DFT results

crystal; space group; system; expt.; theory; volume [Å³/atom]
hexagonal WRe6C3N; P6_3mc; -; -; r2SCAN meta-GGA; 11.3
alpha-titanium monoxide; C2/m; -; volume 10.80 Å³/atom (diffraction); r2SCAN meta-GGA; 10.7
orthorhombic Li-Bi compound LiBi; Cmcm; without spin polarization; -; optB86b-vdW; 25.7
trigonal tantalum osmium carbide (Ta38Os14C33); P-3; -; -; DFT (PBEsol); 11.9
orthorhombic Mn-Ru compound MnRu3; Pmmn; -; -; r2SCAN meta-GGA; 13.4
orthorhombic W-Ru compound WRu; Pmma; -; -; r2SCAN meta-GGA; 14.7
monoclinic strontium niobium arsenide (Sr3Nb2As4); C2/m; -; -; r2SCAN meta-GGA; 26.9
orthorhombic Mn-Pd compound Mn2Pd; Pnma; -; -; r2SCAN meta-GGA; 14.8
trigonal calcium cadmium bromide (CaCd2Br6); P-31m; -; -; r2SCAN meta-GGA; 30.3
monoclinic ScSiO3; C2/c; -; -; r2SCAN meta-GGA; 11.7
triclinic magnesium nickel arsenide (MgNi5As4); P-1; -; -; r2SCAN+rVV10; 14.0
Heusler Cu2TiAl; -; -; volume 13.66 Å³/atom (diffraction); r2SCAN meta-GGA; 13.4
orthorhombic La-Sn-Bi compound La2SnBi; Cmcm; -; -; r2SCAN meta-GGA; 34.9
PbBi2MgO8; P-421m; -; -; r2SCAN meta-GGA; 13.1
rhombohedral gadolinium titanium oxide (Gd3TiO6); R3; -; -; r2SCAN+U; 13.9
monoclinic Ti-Ni-Pt compound Ti11Ni9Pt4; C2/c; -; -; r2SCAN meta-GGA; 13.8
monoclinic La2GeTe4; C2/m; -; -; r2SCAN+rVV10; 32.3
monoclinic Si2B2O7; C2; without spin polarization; -; r2SCAN meta-GGA; 7.7
Rh2ZrS5; C2/m; -; -; r2SCAN+rVV10; 17.4
rhombohedral Ca2Mg3CdNiS7; R3m; -; -; r2SCAN meta-GGA; 18.9
orthorhombic V-Zn-Sn compound V2ZnSn2; Pcc2; -; -; r2SCAN meta-GGA; 18.3
Ba2AgTaO5; Cmcm; -; -; r2SCAN meta-GGA; 16.2
monoclinic Zr2SiN4; P2_1/c; -; -; r2SCAN meta-GGA; 11.1
SrZrO3; C2/c; -; SrZrO3 (Pnma): volume 13.79 Å³/atom (diffraction); r2SCAN meta-GGA; 17.5